Calculated properties

Within HSE06, Zn5Sc4Sr(110) (P4/mmm) (4.8 Å thin film) is found to have a work function of 3.45 eV.
Au substituting for Ag (site 1 of 5) in Ag12AlSn3 (P4/mmm) (4.17% Au) was studied in PBEsol, where its density of states within about 0.4 eV of the Fermi level equals 0.294 states/eV per atom.
Within MACE-MPA-0 (machine-learned potential), CoCaF4 (I41/a) (remark: doubtful: the cell is unstable against strain in DFT) is found to have a bulk modulus of 73 GPa.
Within r2SCAN+D3(BJ)-ATM+SOC, a neutral vacant S site (Va_S) (site 2 of 3) in Pt2Ti2S3Se5 (Pm) (24 atoms per supercell, pure elements as reference) (remark: doubtful: it includes the strain energy of another functional's geometry) is found to have a formation energy of 2.18 eV.
Within HSE06, Sn6Mg5Ca (C2/m) is found to have a calculated band gap of 0.00 eV.
A neutral Cu interstitial (Cu_i) in Cd2STe (Pmn21) (supercell size: 32 atoms) was studied in HSE06, where its calculated widest gap near the Fermi level equals 1.062 eV and its calculated gap between filled and empty levels equals 0.000 eV.
Within PBEsol, PdLaGeP(100) (P4/nmm) (6.2 Å thin film) is found to have a work function of 3.74 eV.
Within HISS, TmNaS2O8(010) (P21/m) (6.9 Å thin film) is found to have a net magnetic moment of 0.17 μB/atom.
A neutral Te-on-Pb antisite defect (Te_Pb) (site 1 of 5) in CdPb5Se3Te3 (Pmm2) (24 atoms per supercell, pure elements as reference) was studied in r2SCAN, where its formation energy equals 2.45 eV.
PtBa2 (R-3m) was studied in SevenNet-l3i5 (machine-learned potential), where its volume equals 49.9 Å³/atom.
WTa3C3 (R3m) was studied in PBEsol, where its elastic constant C33 equals 529.8 GPa, its elastic constant C44 equals 147.6 GPa, its Poisson's ratio (Hill average) equals 0.282, its longitudinal speed of sound in a polycrystal equals 5.884 km/s, its transverse speed of sound in a polycrystal equals 3.241 km/s and its elastic Debye temperature equals 471.8 K.
Sn at the Sb position (Sn_Sb) in In4P3Sb (P1) (1 out of 4) was studied in PBEsol (remark: doubtful), where its net spin moment of the cell equals 0.389 μB and its largest spin moment on one atom equals 0.052 μB.
Within HSE06, a neutral Cu-on-Hf antisite in Hf3RhCoCuAl3 (P-6) (27-atom cell) is found to have a density of states within about 0.4 eV of the Fermi level of 0.349 states/eV per atom.
Within r2SCAN, Ga2Ti6O(111) (Fm-3m) (4.6 Å thin film) is found to have a work function of 4.51 eV.
Zn7S3Te4 (Imm2) was studied in WC, where its calculated widest gap near the Fermi level equals 0.675 eV and its calculated gap between filled and empty levels equals 0.675 eV.
Within r2SCAN, Zn at the Pt position (Zn_Pt) in AlCuPt2 (P4/mmm) (1 out of 16) is found to have a density of states within about 0.4 eV of the Fermi level of 0.207 states/eV per atom.
Within PET-OMAD-S (machine-learned potential), Hg2Zn3Se2Te3 (Cm) is found to have a shear modulus (Hill average) of 18.77 GPa, a Young's modulus (Hill average) of 49.94 GPa, a highest zone-centre vibration of the computed cell of 206.3 cm⁻¹, a Poisson's ratio (Hill average) of 0.330, a longitudinal speed of sound in a polycrystal of 3.321 km/s and a transverse speed of sound in a polycrystal of 1.672 km/s.
yttrium fluoroselenide (P63/mmc) was studied in PET-MAD-S 1.6+D3(BJ) (machine-learned potential), where its formation energy equals -3.21 eV/atom.
The (010) surface of Ni6GaAl5 (Cmmm) (6.1 Å film) was studied in PBEsol, where its surface energy equals 1.79 J/m2.
Within MACE-MPA-0 (machine-learned potential), WMoRh2O10 (Pmm2) (remark: doubtful: the cell and its end members may not have kept one structure) is found to have an energy of mixing from RhMoO5 and RhWO5 in the Pmma structure of -3.028 meV/atom.
Within r2SCAN, Bi at the Zr position (Bi_Zr) (site 2 of 2) in CrZr3Se6 (R-3) (1 out of 9) is found to have a density of states within about 0.4 eV of the Fermi level of 0.408 states/eV per atom, a spin polarisation near the Fermi level of 16.13 %, a net spin moment of the cell of 13.45 μB and a largest spin moment on one atom of 3.901 μB.
Within HSE06, a neutral Zn-on-Mg antisite defect (Zn_Mg) (site 2 of 3) in Zn4HgMg3Te8 (P3m1) (supercell size: 48 atoms) is found to have a calculated widest gap near the Fermi level of 1.437 eV and a calculated gap between filled and empty levels of 1.437 eV.
Within HISS, CuLaCa2 (P4mm) is found to have a density of states within about 0.4 eV of the Fermi level of 0.856 states/eV per atom.
NiPt2Zr3Ge3 (Imm2) was studied in MACE-MPA-0 (machine-learned potential), where its shear modulus (Hill average) equals 60.58 GPa, its Young's modulus (Hill average) equals 161.8 GPa, its highest zone-centre vibration of the computed cell equals 222.5 cm⁻¹, its Poisson's ratio (Hill average) equals 0.335, its longitudinal speed of sound in a polycrystal equals 5.167 km/s and its transverse speed of sound in a polycrystal equals 2.573 km/s.
Within LDA, Pd at the Ir position (Pd_Ir) in Al4Ni2CoIr (R-3m) (1 out of 4) is found to have a density of states within about 0.4 eV of the Fermi level of 0.551 states/eV per atom, a net spin moment of the cell of 0.007 μB and a largest spin moment on one atom of 0.001 μB.
Al3CoRhRu(11-20) (P3m1) (8.3 Å thin film) was studied in r2SCAN, where its work function equals 4.78 eV.
SnSrTeO6(11-20) (P312) (10.7 Å thin film) was studied in HSE06, where its calculated smallest direct gap equals 3.519 eV.
Within HSE06, SnGa2Y3Ge (Cm) is found to have a calculated band gap of 0.00 eV.
Within r2SCAN, Ti2Sr2Sb2OF2 (I4/mmm) is found to have a lattice constant a of 4.098 Å and a lattice constant c of 21.08 Å. When Ti2Sr2Sb2OF2 (I4/mmm) is measured, a = 4.109 Å.
Al2AgNaSe4 (I-4) was studied in HSE06, where its volume equals 25.6 Å³/atom.
Within HISS, the (0001) surface of Ni3AuBi8 (R-3) (3.7 Å film) (remark: doubtful: it includes the strain energy of another functional's geometry) is found to have a surface energy of 0.38 J/m2.
Within HSE06+D3(BJ), Be substituting for Bi in rhombohedral Bi2Se3 (R-3m) (1 in 14) (remark: doubtful: it includes the strain energy of another functional's geometry) is found to have a substitution energy of 0.93 eV.